First-principles data

1. Rb3KBr4F4 [No. 38]: optB88-vdW mean electron mass 1.16 m_e
2. Ti4RhPd [No. 123]: SCAN (remark: doubtful: it includes the strain energy of another functional's geometry) energy of formation -0.62 eV/atom
3. spinel magnesium scandium selenide [No. 227]: hybrid DFT (HSE06) lowest optical phonon at the zone centre (negative if imaginary) 69.13 cm⁻¹
4. aluminum nitride [No. 160], +1.6% strain applied along the [0001] axis: PET-OMat-S (machine-learned potential) volume 10.8 Å³/atom; vs experiment: unstrained AlN (P63mc): volume = 10.43 Å³/atom (diffraction)